1. Ga₇Mg₁₆Ag₈LuTe₃₂(110) [I4̄2m, #121]: r2SCAN surface energy σ 0.33 J/m2
2. Ti6InBi [Amm2], (001) surface: r2SCAN (remark: on the Bi side of (001), next to Ti) Ea(CO₂* dissociation, r2SCAN) 0.17 eV, CO₂ dissociated-state energy with the fragments next to each other (r2SCAN meta-GGA) -3.62 eV
3. ScCo2Ga3 [Cmcm]: r2SCAN formation energy per atom -0.35 eV/atom
4. W₃Ba₅Li₂O₁₅ [P6₃mc, #186]: r²SCAN+rVV10 volume 13.5 Å3/atom; vs experiment: volume = 13.64 Å³/atom (diffraction)